Computed values

| Crystal | Symmetry | Method | ΔEf [eV/atom] | experiment |
|---|---|---|---|---|
| monoclinic KH2N | P21/m | PBE | -0.35 | formation enthalpy = -128.9 kJ/mol (powder, 298.15 K, National Bureau of Standards selected thermochemical value) |